DFT results

Q: What does LDA give for UPtSn [P-62m]?
A: The net magnetic moment μ is 0.9 μ_B/atom.

Task: estimate the N12 result for Fe4Co3Ni [I4/mmm].
Answer: density of states within about 0.2 eV of the Fermi energy 1.125 states/eV per atom, spin polarisation in the vicinity of the Fermi level -77.24 % and max. atomic spin moment m_s 2.596 Bohr magnetons

Q: What does r²SCAN+rVV10 give for MnGeSe4 [P2/m] (antiferromagnetic order between adjacent (100) planes)?
A: The net magnetic moment μ is 0.0 μ_B/atom.

Q: What does HSE give for YLuAl2O6 [P-3m1]?
A: The theoretical density is 5.953 g/cc, the average nearest-neighbor distance is 1.926 Å, the unit-cell edge length a is 3.419 Å, the unit-cell edge length c is 11.40 Å and the mean Al-site bond distance (CN = 5) is 1.908 Å.

Q: What does r²SCAN give for RuCo3Ag [R3m] (pressurized to 4 GPa)?
A: The net magnetic moment μ is 1.3 μ_B/atom.

Q: What does HSEsol give for IrCo2Ni2Al5 [R3m]?
A: The net magnetic moment μ is 0.3 μ_B/atom.

Task: estimate the r²SCAN result for Pt2NiCuAl6 [Amm2].
Answer: formation enthalpy -0.6 eV atom⁻¹

Task: estimate the HSE result for CaPdPO6 [P312] (-1.2% biaxial strain in the (0001) plane).
Answer: calculated energy band gap 0.0 eV

Task: estimate the MACE-MPA-0 (machine-learned potential) result for RbNaMgCdBi2 [Pmm2].
Answer: formation enthalpy -0.4 eV atom⁻¹

Q: What does r²SCAN give for Ga3PAs2 [P-3m1]?
A: The density of states within about 0.2 eV of the Fermi energy is 0.440 states/eV per atom.

Task: estimate the GGA-PBEsol result for CoFe3PtNi [Pm].
Answer: density of states within about 0.2 eV of the Fermi energy 0.836 states/eV per atom, spin polarisation in the vicinity of the Fermi level -45.23 % and max. atomic spin moment m_s 2.671 Bohr magnetons

Q: What does MS1 give for HgZn3SSe3 [Cm] (remark: doubtful: it includes the strain energy of another functional's geometry)?
A: The formation enthalpy is -0.6 eV atom⁻¹.

Task: estimate the LDA result for C12H8Br2AuN4 [P-1] (at 10 GPa) (remark: doubtful: the average over energy may be far from the value at the Fermi level itself, and can even change the other way).
Answer: density of states within about 0.4 eV of the Fermi energy 0.102 states/eV per atom

Q: What does r²SCAN give for rock-salt ZrN?
A: The cell volume per atom is 12 Å3/atom.
Measurements on it find a volume of 11.99 Å³/atom (diffraction).

Q: What does GGA-PBEsol give for Sr3Au2Fe2O5Se2 [I4/mmm]?
A: The formation enthalpy is -1.6 eV atom⁻¹.

Task: estimate the HSE result for CsMgP [P4/nmm].
Answer: theoretical density 3.527 g/cc, average nearest-neighbor distance 2.955 Å, unit-cell edge length a 4.508 Å, unit-cell edge length c 8.719 Å and mean Mg-site bond distance (CN = 4) 2.640 Å

Task: estimate the GGA-PBEsol result for B11 TiAu (-3% (110) biaxial strain).
Answer: density of states within about 0.2 eV of the Fermi energy 0.513 states/eV per atom, mean magnitude of the group velocity on the Fermi surface 4.039 10⁵ m/s, total energy per atom referenced to zero strain 35.24 meV atom⁻¹ and average in-plane stress (σ_xx + σ_yy)/2 (tensile > 0) -12.07 GPa

Task: estimate the GGA-PBEsol result for CoNi3Cu4 [P4mm].
Answer: density of states within about 0.2 eV of the Fermi energy 0.889 states/eV per atom, spin polarisation in the vicinity of the Fermi level -61.04 % and max. atomic spin moment m_s 1.631 Bohr magnetons

Q: What does MVS give for C18H10F6 [P-1] (pressurized to 6 GPa)?
A: The calculated energy band gap is 1.1 eV.

Q: What does PET-MAD-S 1.6 (machine-learned potential) give for HfW3N4 [C2/m] (remark: without LO-TO splitting)?
A: The ω_max(Γ) is 621 cm⁻¹.

Q: What does HSE give for BaNa2GeSSe3 [P1]?
A: The cell volume per atom is 28 Å3/atom.

Q: What does r²SCAN give for Cu5S [C2/m]?
A: The minimum optical phonon frequency ω_min at the Γ point (imaginary modes negative) is -124.8 cm⁻¹.

Task: estimate the HSE06+D3 result for CO2 [R-3m].
Answer: theoretical density 1.577 g/cc, average nearest-neighbor distance 1.163 Å, shortest O–X distance (X in the first shell) 1.163 Å and longest O bond length in the first coordination shell 1.163 Å
Experiment gives CO2 (solid, Pa-3) a density of 1.563 g/cm³ (dry ice).

Task: estimate the PET-OMAD-S (machine-learned potential) result for MgHg2STe2 [Cm].
Answer: cell volume per atom 31 Å3/atom